First-principles data

Compound  Space group  System  Method  Result  expt.
tetragonal NaAlS₂(110) slab  I-42d, tetragonal  -  r2SCAN+rVV10  surface formation energy 0.70 J m-2  -
orthorhombic Ba₄InSbO₈  Cmmm, orthorhombic  -  G0W0@HSE06  min. Eg^dir (G0W0, HSE06 start) 5.17 eV; excess of the smallest direct quasiparticle bandgap over the fundamental one in one-shot GW from HSE06 0.14 eV  -
triclinic Ca₃Mg₂Fe(CO₃)₆  P-1, triclinic  -  r2SCAN  volumetric mass density 3.02 g/cm³; formation energy with respect to competing phases 4 meV/atom; atomization energy per atom 5.90 eV/atom  -
orthorhombic Al₄SiC₄  Pnma, orthorhombic  -  r2SCAN  magnetic moment per atom 0.00 μB/atom  -
Zn2TeSe  P-4m2  (110) surface  r2SCAN  surface formation energy 0.46 J m-2  -
smithsonite (ZnCO3)  R-3c  -  HSE06  calculated energy gap 5.86 eV  -
V4SiSe4S4  F-43m  -  r2SCAN  stabilization energy of the best altermagnetic state over the best non-altermagnetic state -7.4 meV per magnetic atom  -
Hf2Co  Fd-3m  (100) surface, no spin  r2SCAN  work function 3.63 eV  -
rhombohedral MnPt₂Al₄(01-18) slab  R-3m, rhombohedral  -  r2SCAN  surface formation energy 1.52 J m-2  -
hexagonal CaMn₆Sn₆  P6/mmm, hexagonal  -  r2SCAN  formation energy per atom -0.16 eV/atom  -
LaRhHg  P-62m  (20-21) surface  r2SCAN  surface formation energy 0.90 J m-2  -
cubic thorium monophosphide  Fm-3m, cubic  -  PBEsol  formation energy per atom -1.56 eV/atom  formation enthalpy = -83.2 kcal/mol (single crystal, 298 K)
HfNb6Mo2  C2/m  -  r2SCAN  formation energy per atom -0.05 eV/atom  -
rhombohedral K₃Ag₃Bi₂  R-3m, rhombohedral  -  r2SCAN+rVV10  shear elastic modulus 12 GPa; Young's modulus 30 GPa  -
Sc6FeAs2  P-62m  (21-30) surface  r2SCAN  surface formation energy 1.10 J m-2  -
C16H10N2  P21/c  -  r2SCAN+D4  magnetic moment per atom 0.00 μB/atom  -
orthorhombic K₂Cu₅Te₅  Cmcm, orthorhombic  -  r2SCAN  shear elastic modulus 12.4 GPa; Young's modulus 32 GPa  -
rhombohedral Ba₃Rh₇B₂  R-3m, rhombohedral  -  r2SCAN  formation energy per atom -0.35 eV/atom  -
hexagonal SnTaSe₂  P-6m2, hexagonal  -  r2SCAN  formation energy per atom -0.69 eV/atom  -
monoclinic Bi₃AlSb₂O₁₁(001) slab  Pc, monoclinic  -  r2SCAN  surface formation energy 0.92 J m-2  -
orthorhombic Zr₃Ni₄Si₄  Immm, orthorhombic  -  r2SCAN  average volume per atom 14.2 Å³/atom  -
normal spinel cobalt gallate  -  -  r2SCAN+U  calculated min. direct gap 2.94 eV; calculated Eg^SOC 2.64 eV  optical gap = 3.55 eV (single crystal, melt-grown bulk, ellipsometry)
rhombohedral Zn₄Se₃S  R3m, rhombohedral  -  HSE06  calculated min. direct gap 2.48 eV  -
tetragonal SrCo₂Ge₂  I4/mmm, tetragonal  reaction: emptying_Sr  the RPA on a reaction (on r2SCAN's orbitals)  mean energy to give off all its Sr as a solid by the RPA 1.12 eV per Sr atom  -
tetragonal Al₂BiAs  I-42d, tetragonal  -  r2SCAN+rVV10  formation energy per atom -0.26 eV/atom  -
hexagonal GdPdZn  P-62m, hexagonal  -  r2SCAN  calculated energy gap 0.00 eV  -
triclinic C₁₄H₁₂N₄S₂F₂  P-1, triclinic  -  HSE06+D3  average volume per atom 10.5 Å³/atom  -
cubic La₃PdIn  Pm-3m, cubic  -  r2SCAN  average volume per atom 35.5 Å³/atom  -
NaNbS2  P63/mmc  -  HSE06  calculated energy gap 1.12 eV  -
tetragonal K₄Ta₃O₁₀  I4/mmm, tetragonal  -  r2SCAN  volumetric mass density 6.01 g/cm³; formation energy with respect to competing phases 41 meV/atom; atomization energy per atom 5.97 eV/atom; N(EF) 0.24 per eV per atom  -
half-Heusler MgNiBi  F-43m, cubic  -  r2SCAN  bulk modulus B0 78 GPa  -
rhombohedral barium tin oxide  R-3, rhombohedral  -  HSE06  calculated energy gap 4.42 eV  BaSnO3 (Pm-3m): band gap = 3.15 eV (powder, diffuse reflectance)